Computed values

[DFT-PBE] (010) monoclinic ordered In0.75Ga0.25Sb surface (#8), film thickness 4.6 Å: calculated electronic band gap = 1.00 eV
[PBE+D3(BJ)] Ga2AlNP2 (P3m1), (11-20) surface, 5.5 Å film (remark: doubtful: it includes the strain energy of another functional's geometry): specific surface energy = 0.98 J/m2
[DFT-PBEsol] InAlSb2 (R3m), neutral In vacancy, 28-atom cell, from the pure elements: defect formation energy = 2.09 eV
[PET-OMAD-S (machine-learned potential)] (11-20) WC-type NbN surface (#187), film thickness 7.3 Å: specific surface energy = 2.83 J/m2
[DFT-PBEsol] L10 FePt (#123): DOS near EF (about ±0.2 eV) = 0.639 states/eV per atom, ⟨vF⟩ = 5.072 10⁵ m/s, DOS spin polarization near EF = -35.73 %, maximum local spin moment = 2.834 μB; vs expt.: ordered moment 2.8 μB (for Fe, by neutron diffraction, on a bulk sample)
[PET-OMAD-S (machine-learned potential)] monoclinic BiSb3Se2Te4 (#8), substitutional I on the Te site (I(Te)) (site 1 of 4), 1/12 substitution (remark: doubtful: it includes the strain energy of another functional's geometry): substitutional energy = -0.16 eV
[DFT-PBE] (010) orthorhombic ordered Hf0.5Ti0.5Si2 surface (#38), film thickness 7.2 Å: average nearest-neighbor distance = 2.496 Å, extent of the slab's atomic coordinates along the surface normal = 6.031 Å, minimum atomic pair distance r_min = 2.368 Å
[DFT-PBE] (111) fcc Ni surface, film thickness 10.2 Å: average nearest-neighbor distance = 2.470 Å, extent of the slab's atomic coordinates along the surface normal = 8.064 Å, minimum atomic pair distance r_min = 2.466 Å
[MACE-MPA-0 (machine-learned potential)] (001) monoclinic Co2Cu surface (#10), film thickness 12.1 Å: specific surface energy = 1.55 J/m2
[rev-vdW-DF2] tetragonal ReNCl4 (#79), neutral Re monovacancy (V(Re)), 24-atom supercell: mean outward NN displacement Δr around the defect = -1.064 Å, displacement d_max of the most displaced host atom = 1.229 Å
[DFT-PBE] ordered CdI0.75Br0.75Cl0.5, 2D sheet: calculated electronic band gap = 2.67 eV
[DFT-r2SCAN] TaWSi2C4 (P3m1): unit-cell parameter a = 3.169 Å, cell length c = 10.98 Å
[PET-OMat-S (machine-learned potential)] LaB6 (Pm-3m): enthalpy of formation = -0.55 eV/atom; vs expt.: formation enthalpy -400.4 kJ/mol (298 K, solution calorimetry in Pt)
[r2SCAN+rVV10] monoclinic WSSe (#8), 2D sheet, 1L nanosheet: ionisation energy = 5.58 eV
[DFT-PBEsol] monoclinic MgCd2Se2S (#4): cell volume per atom = 26.3 A^3/atom
[DFT-PBEsol] monoclinic ordered Ge0.4Si0.6 (#8), neutral Li interstitial (Li(i)), Si-rich limit, 30-atom supercell: defect formation energy = 0.17 eV